First-principles data

formula	symmetry	case	method	remark	result	lab value
Al6 Cr1 Ti1	P4/mmm, tetragonal	-	TM	-	magnetic moment 0.22 μB per atom	-
Cd2 Pb1 Se2 Te1	P3m1, trigonal	in the Cd2HgSe2Te lattice	HSEsol	-	calculated bandgap 1.07 eV	-
Ge1 Mn3	Pm-3m, cubic	under +1.5% shear between [001] and [110]	SevenNet-l3i5 (machine-learned potential)	-	elastic strain energy 0.835 meV atom⁻¹; shearing stress 1.461 GPa	-
Nb1 Ni3	P6_3/mmc, hexagonal	-	SevenNet-l3i5 (machine-learned potential)	-	lowest optical phonon frequency at Γ (imaginary shown as negative) 78.64 cm-1	-
Cl4 Cs2 F2 Mn1	I4/mmm, tetragonal	-	MACE-MPA-0 (machine-learned potential)	-	lowest optical phonon frequency at Γ (imaginary shown as negative) -38.33 cm-1	-
As1 B4 Ga2 In2 P7	P1, triclinic	P1 ordered phase, 32% dissimilar pairs	PBEsol0	doubtful: a label or description may not fit the structure that was computed	calculated Eg (direct) 1.666 eV	-
Al4 Cu2 W3	C2/m, monoclinic	-	PET-OMAD-S (machine-learned potential)	-	G_Hill 76.99 GPa; VRH Young's modulus 201.8 GPa; Hill-averaged Poisson ratio 0.310; vL (polycrystal) 5.230 km/s; shear sound speed (polycrystalline) 2.743 km/s; Debye temperature (elastic) 377.4 K	-
monoclinic Ga2S3	Cc	+3.6% biaxial strain in the (001) plane	DFT (r2SCAN)	doubtful: two programs disagree under PBEsol	hole effective mass (harmonic mean over directions) 1.356 m_e; elastic strain energy 10.45 meV atom⁻¹	-
MgNiGa	I4mm	-	PET-OMat-S (machine-learned potential)	-	formation energy per atom -0.27 eV per atom	-
O5 Ta2	Pbam, orthorhombic	uniaxial [100] strain of -1%	WC	-	calculated Eg (direct) 3.046 eV	unstrained O5 Ta2 (Amm2): band gap 4.0 eV (powder, diffuse reflectance)
MgGeF6	P-31c	-	hybrid DFT (HSE06)	-	calculated bandgap 8.51 eV	-
Nb1 Se7 Te1 W3	P3m1, trigonal	+3% axial strain along [1-100] at fixed cross-section	rVV10	-	calculated bandgap 0.00 eV	-
Mg1 O4 Zn3	Cm, monoclinic	-	DFT (PBEsol)	-	conduction-band effective mass 0.20 m_e	-
Hf1 Pb1 Rb2 Se4	P2/m, monoclinic	-	DFT (PBEsol)	-	shear sound speed (polycrystalline) 1.916 km/s; Debye temperature (elastic) 205.0 K	-
HfZr3Mo2Ge4	Amm2	-	DFT (PBEsol)	-	density of states N(E) averaged over approximately EF ± 0.2 eV 0.324 states/eV per atom	-
Ga1 Ru2 V1	Pm-3m, cubic	-	TPSS	doubtful: it includes the strain energy of another functional's geometry	formation energy per atom -0.46 eV per atom	-
Al1 Co7 Fe1 Ta3	P3m1, trigonal	-	DFT (r2SCAN)	-	density of states N(E) averaged over approximately EF ± 0.4 eV 1.019 states/eV per atom; spin polarisation in the vicinity of the Fermi level -23.08 %; largest on-site spin moment 2.642 μB	-
N4 Sc3 Ti2	R-3m, rhombohedral	-	PET-OMAD-S (machine-learned potential)	-	volume 11.5 A^3/atom	-
Al1 Ta1	P4/mmm, tetragonal	-	LAK	-	density of states N(E) averaged over approximately EF ± 0.2 eV 0.380 states/eV per atom; mean Fermi speed 6.336 10⁵ m/s	-
K2NiF4-type Sr2SnO4	I4/mmm, tetragonal	at 1.5 gigapascals	hybrid DFT (HSE06)	-	relative volume change -1.164 %	-
Co1 Mn2 N1	P-6m2, hexagonal	-	DFT (r2SCAN)	doubtful: the run may have ended in a false, metastable or unconverged electronic or spin state	density of states N(E) averaged over approximately EF ± 0.2 eV 0.748 states/eV per atom; mean Fermi speed 2.390 10⁵ m/s; spin polarisation in the vicinity of the Fermi level 16.84 %; largest on-site spin moment 1.686 μB	-
Cd1 Cs4 Mg1 Sn2	Cm, monoclinic	-	PET-OMAD-S (machine-learned potential)	-	volume 44.2 A^3/atom	-
CdHgSe2	P4/mmm	-	DFT (PBEsol)	-	volume 22.7 A^3/atom	-
Mo4 Ta5 W1	P4/mmm, tetragonal	-	DFT (PBEsol)	-	bulk modulus B0 249 GPa	-
C12H6Se6	C2/c, monoclinic	at 8 gigapascals	r2SCAN+D3(BJ)	-	maximum distance from Se to its first-shell neighbors 1.900 Å; relative volume change -24.75 %	-
Co1 F6 Ga1	R-3, rhombohedral	in the CrCoF6 lattice	PBEsol+DMFT	-	long-time d-shell moment in the paramagnet (maximum over sites) 3.819 μB; max. instantaneous d moment 3.841 μB	-
Mo3 Ta4	C2/m, monoclinic	-1% biaxial strain parallel to (001)	EAM (force field)	-	elastic strain energy 3.341 meV atom⁻¹; average in-plane normal stress (+ tensile, − compressive) -3.176 GPa	-
Al1 B5 N4 P2	R3, rhombohedral	-	PET-OMAD-S (machine-learned potential)	-	lowest optical phonon frequency at Γ (imaginary shown as negative) 219.6 cm-1	-
Cr1 Hf1 N4 Ti2	R3m, rhombohedral	at 4 gigapascals	OFR2	-	density of states N(E) averaged over approximately EF ± 0.2 eV 0.312 states/eV per atom; spin polarisation in the vicinity of the Fermi level -22.78 %; largest on-site spin moment 2.254 μB	-
Ta2Pd2GeSi	Pmc21	-	PET-OMat-S (machine-learned potential)	-	volume 15.6 A^3/atom	-
Ge2 Hf1 Ru4 Si2 Zr2	Immm, orthorhombic	-	r2SCAN+D3(BJ)	-	formation energy per atom -0.80 eV per atom	-
Mg2 O3 V1	Immm, orthorhombic	-	DFT (r2SCAN)	-	magnetic moment 0.00 μB per atom	-